Task: estimate the r²SCAN+rVV10 result for C₁₁H₈N₂OPbS in P-1, #2.
Answer: effective mass mn* for electrons 10° away from the a axis 4.0 m_0, electron effective mass me* at 10° from the (001) normal 12 m_0 and effective mass of electrons (7° from the normal to the a–c plane) 47 m_0

Task: estimate the r2SCAN result for Cu₂PtPdSc₄ in R-3m, #166.
Answer: Im ε_inter at ħω = 0.5 eV 84, Im ε_inter at ħω = 0.75 eV 32, Im ε_inter at ħω = 1 eV 17, Im ε_inter at ħω = 1.25 eV 9.1, Im ε_inter at ħω = 1.5 eV 5.9 and Im ε_inter at ħω = 2 eV 5.5

Task: estimate the r2SCAN result for Ga₄Pt₃RuLa₂ in P-4m2, #115.
Answer: average net Bader charge per La atom 1.66 e, average net Bader charge per Ru atom -0.63 e, average net Bader charge per Pt atom -1.41 e and average net Bader charge per Ga atom 0.38 e

Task: estimate the r²SCAN shifted to the HSE06 gap result for LaSeO₃Cl in Pnma, #62.
Answer: long-wavelength refractive index 1.77, high-frequency dielectric constant ε∞ 3.12, optical constant n at 589 nm 1.79, static electronic birefringence 0.099, optical anisotropy Δn (589 nm) 0.107 and Vd 39

Task: estimate the HSE06 result for Cu₂SrF₈ in I-4, #82.
Answer: theoretical Eg 3.93 eV

Q: What does r2SCAN give for ZrRh4Zn3 in R-3m?
A: The electric field gradient (EFG) Vzz at zirconium nuclei is -0.05 ×10²¹ V/m², the quadrupole asymmetry parameter for zirconium is 0.00, the Zr NQCC (absolute value) is 0.193 MHz and the highest Zr NQR frequency is 0.058 MHz.

Task: estimate the r²SCAN+rVV10 result for BiRhBaSb in Cmcm, #63.
Answer: electric field gradient (EFG) Vzz at barium nuclei 3.12 ×10²¹ V/m², quadrupole asymmetry parameter for barium 0.24, Ba NQCC (absolute value) 17.8 MHz, highest Ba NQR frequency 8.98 MHz, electric field gradient (EFG) Vzz at rhodium nuclei -2.38 ×10²¹ V/m² and quadrupole asymmetry parameter for rhodium 0.69

Q: What does r²SCAN+U+rVV10 give for MnAg₆Br₁₂ in R-3, #148?
A: The Ag 4d partial density of states at the Fermi level per eV per Ag atom is 0.54, the Mn 3d partial density of states at the Fermi level per eV per Mn atom is 0.42 and the Br 4p partial density of states at the Fermi level per eV per Br atom is 0.69.

Task: estimate the r2SCAN result for Y2AgAl8 in P4/mmm.
Answer: real part of the dielectric function at 633 nm 8.3 and imaginary part of the relative permittivity at 633 nm 26

Q: What does r2SCAN give for Ir₆MgSi₄ in P-6m2, #187 (remark: metallic, and in good metals electrons carry most of the heat)?
A: The bulk modulus divided by modulus of rigidity is 2.58, the longitudinal sound velocity vL is 5.34 km s⁻¹, the transverse acoustic velocity is 2.70 km s⁻¹, the average elastic wave velocity vm is 3.02 km s⁻¹, the θD is 371 K and the κph,min is 1.0 W m-1 K-1.

Q: What does r²SCAN+rVV10 give for TlGaCl4 in P21/m?
A: The n(Tl 6s) per atom summed over filled states is 2.0, the band center ε_6s − E_VBM of occupied Tl states is -2.53 eV, the n(Tl 6p) per atom summed over filled states is 0.7, the n(Ga 4s) per atom summed over filled states is 0.8, the band center ε_4s − E_VBM of occupied Ga states is -7.98 eV and the n(Ga 4p) per atom summed over filled states is 1.5.

Task: estimate the r2SCAN result for Sc₄Sb₃Se in Pmm2, #25.
Answer: total DOS at the Fermi energy calculated with SOC 0.39 per eV per atom

Q: What does r²SCAN+U give for GaCr2VO6 in R3?
A: The G is 103 GPa, the Young's modulus E is 270 GPa, the negative ratio of transverse to axial strain is 0.31, the crystallographic density Dx is 5.41 g/cm³, the bulk modulus of elasticity is 232 GPa and the universal anisotropy is 0.03.

Task: estimate the HSE06 result for MgRa₂P₂ in Cmc2₁, #36.
Answer: theoretical minimum direct band gap 1.43 eV, theoretical Eg (with SOC) 1.39 eV and theoretical spin-orbit-corrected direct band-gap energy 1.39 eV

Q: What does r²SCAN+rVV10 give for HfScTe₄ in P2/m, #10?
A: The maximum ρλ over the transport axes is 45.5 ×10⁻¹⁶ Ω m².

Task: estimate the r²SCAN+rVV10 result for La4PdTe3 in Cmmm.
Answer: real part of the dielectric function at 633 nm 3.7 and imaginary part of the relative permittivity at 633 nm 3.8

Q: What does r²SCAN+rVV10 shifted to the HSE06 gap give for HgRb₂O in Cm, #8?
A: The theoretical blueshift of the absorption onset from the bandgap is 0.31 eV, the direct-transition absorption onset at α = 10 × 10⁴ cm⁻¹ is 1.86 eV and the ideal PCE at 0.5 μm absorber thickness (direct transitions only) is 21.5 %.

Q: What does r2SCAN give for Cu₂Ca₃Ge₄ in C2/m, #12?
A: The atomic volume is 20.2 Å³ per atom.

Task: estimate the r2SCAN result for NiCa₂H₄ in C2/c, #15.
Answer: DOS effective mass md* of the conduction band 2.8 m_0, effective conduction band density of states (300 K) 1.2e+20 per cm³, energy difference between the first and second conduction bands 0.07 eV, hole mass 3.5 m_0, hole density-of-states effective mass 11 m_0 and 300 K effective density of valence-band states NV 9.2e+20 per cm³

Q: What does r²SCAN+rVV10 give for PaRb₃S₈ in I-42m, #121?
A: The effective hole mass parallel to the ab plane is 1.6 m_0 and the hole effective mass along the c axis is 1.6 m_0.

Task: estimate the r²SCAN+rVV10 shifted to the HSE06 gap result for TiCs₂Se₃ in Cmcm, #63.
Answer: long-wavelength refractive index 2.37, high-frequency dielectric constant ε∞ 5.59, optical constant n at 589 nm 2.24, static electronic birefringence 0.385, optical anisotropy Δn (589 nm) 0.624 and direct-transition absorption onset at α = 1 × 10⁴ cm⁻¹ 1.75 eV

Task: estimate the r2SCAN result for GaNi₆Fe₅ in Immm, #71.
Answer: average net Bader charge per Fe atom 0.34 e, average net Bader charge per Ni atom -0.33 e and average net Bader charge per Ga atom 0.24 e

Q: What does HSE06 give for AgFeOSe in P4/nmm?
A: The theoretical Eg is 0.49 eV.

Q: What does r2SCAN give for Na4ZnNp3N8 in R-3m?
A: The NN Np–N separation is 2.15 Å, the NN Zn–N separation is 2.35 Å and the NN Na–N separation is 2.50 Å.

Task: estimate the r²SCAN+U+rVV10 result for cesium chromium tribromide in C2/c, #15.
Answer: atomic volume 31.5 Å³ per atom
In experiments on CsCrBr3 (P63mc), the volume is 32.44 Å³/atom (diffraction).

Q: What does r2SCAN give for Pt₇Sr₂BaB₂ in R-3m, #166?
A: The total DOS at the Fermi energy calculated with SOC is 0.22 per eV per atom.

Task: estimate the r²SCAN+U result for CrLaSrO₄ in I4mm, #107.
Answer: slope of Eg versus pressure -31.0 meV/GPa, theoretical dE_g/d ln V 4.84 eV, theoretical dE_g^dir/d ln V 3.47 eV, slope of ln(magnetic moment) vs. ln(volume) 0.24 and bulk modulus of elasticity 156 GPa

Task: estimate the r²SCAN+U+rVV10 result for CsCrGe2Cl8 in P-3.
Answer: NN Ge–Cl separation 2.27 Å, NN Cr–Cl separation 2.35 Å and NN Cs–Cl separation 3.51 Å

Task: estimate the r²SCAN+rVV10 result for Sn₂YTe₄ in Cmcm, #63.
Answer: reflectance at 450 nm 48 %, reflectance at 550 nm 48 %, reflectance at 633 nm 51 % and reflectance at 650 nm 51 %

Task: estimate the r2SCAN result for TiTaCrMn in F-43m.
Answer: real part of the dielectric function at 633 nm 16 and imaginary part of the relative permittivity at 633 nm 21

Task: estimate the r²SCAN+rVV10 result for formicaite (calcium diformate).
Answer: me* in the ab plane 3.1 m_0 and electron effective mass me* along the c direction 3.8 m_0

Q: What does r2SCAN give for AuNi₂Ta in I-4m2, #119?
A: The interband ε2 averaged over 800–2500 nm is 21.